Calculated properties

Crystal, Space group, Case, Method, Remark, Result, experiment
(100)-oriented C1 Ge1 Si2 surface, Pmn2_1, slab thickness = 10.2 Å, PET-OMat-S (machine-learned potential), -, surface energy 1.0 J/m2, -
Li3 Nb1 S4, P-43m, "As_S defect, with 12.5% arsenic", rSCAN, -, net spin moment of the cell 1 μB; largest spin moment on one atom 0.264 μB, -
TaMo2, Fmmm, "(100) surface, 6.3 Å film", GGA-PBEsol, -, surface energy 3.7 J/m2, -
(010)-oriented marcasite-type OsP2 surface, Pnnm, slab thickness = 17.7 Å, PET-OMAD-S (machine-learned potential), -, surface energy 2.0 J/m2, -
(010)-oriented Cs1 I3 surface, Pnma, slab thickness = 10.2 Å, GGA-PBEsol, -, mean distance to the nearest neighbour 3.129 Å; distance between the film's outermost nuclei 6.902 Å; shortest distance between two atoms 2.883 Å, -
(100)-oriented Al1 As2 In2 Sb1 surface, Imm2, slab thickness = 8.5 Å, WC, doubtful: it includes the strain energy of another functional's geometry, surface energy 0.5 J/m2, -
BaMgC2O6, R-3m, "(11-20) surface, 10.2 Å film", HSE06@PBE, -, ionization energy 7.9 eV, -
(11-20)-oriented ilmenite-type MgSnO3 surface, R-3, slab thickness = 7.9 Å, HSE06 hybrid DFT, -, calculated smallest direct gap 2.884 eV, -
(110)-oriented ordered PbTe0.5S0.5 surface, P4/mmm, slab thickness = 12.6 Å, GGA-PBE, -, ionization energy 4.5 eV, -
(001)-oriented marcasite-type NiSb2 surface, -, slab thickness = 5.8 Å, DFT-LDA, -, density of states within about 0.2 eV of the Fermi level 0.542 states/eV per atom, -
ordered AgAl0.25Ga0.75O2, R-3m, -, LAK, doubtful: it includes the strain energy of another functional's geometry, formation energy -1.7 eV/atom, -
Al3 N1 P1 Sb1, Cm, -, GGA-PBEsol, -, formation energy -0.5 eV/atom, -
epsilon-FeSi-type NiSi, -, -, r2SCAN meta-GGA, doubtful: it includes the strain energy of another functional's geometry, formation energy -0.4 eV/atom, "NiSi (Pnma): formation enthalpy = -86.3 kJ/mol, or -0.447 eV/atom"
Ag1 Cu6 K1 O4, R-3m, -, GGA-PBEsol, doubtful: the cell and its end members may not have kept one structure, energy of mixing from AgCu3O2 and KCu3O2 in the R-3m structure 30.27 meV/atom, -
(100)-oriented ordered InP0.8As0.2 surface, I-4m2, slab thickness = 6.4 Å, GGA-PBE, -, surface energy 0.6 J/m2, -
GeSiO3, R-3, "sheet, 1 layer", GLLB-SC, -, hole mass (harmonic mean over directions) 1.899 m_e, -
K3 Nd1 O8 P2, P2_1/m, "neutral V_O defect (site 3 of 6), supercell size: 28 atoms, reference: pure elements", MACE-MPA-0 (machine-learned potential), -, formation energy 5.2 eV, -
(010)-oriented In1 Pt1 Sn1 surface, Pmmn, slab thickness = 9.1 Å, GGA-PBEsol, -, density of states within about 0.2 eV of the Fermi level 0.436 states/eV per atom, -
(10-10)-oriented Mo1 N2 Ti1 surface, P-3m1, slab thickness = 7.4 Å, SevenNet-0 (machine-learned potential), -, surface energy 1.2 J/m2, -
ordered AlTe0.5Se0.5, R3m, "neutral Li_i defect, 28 atoms per supercell", HSE06 hybrid DFT, doubtful, net spin moment of the cell 1 μB, -
(001)-oriented Al1 O4 Ta1 surface, C2/m, slab thickness = 12.3 Å, PBE0@PBE, -, calculated band gap 6.5 eV, -
(110)-oriented B1 CsI surface, -, slab thickness = 13.5 Å, PBE+D3(BJ), -, electron affinity 1.6 eV, CsI (Pm-3m): electron affinity = 0.1 eV
(100)-oriented Al2 Co1 Ni1 surface, P2_1, slab thickness = 9.1 Å, PET-OMat-S (machine-learned potential), -, surface energy 1.8 J/m2, -
ordered Mo0.75W0.25SSe, R3m, "2D sheet, thickness 1 layer", HSE06 hybrid DFT, -, calculated smallest direct gap 2.033 eV, -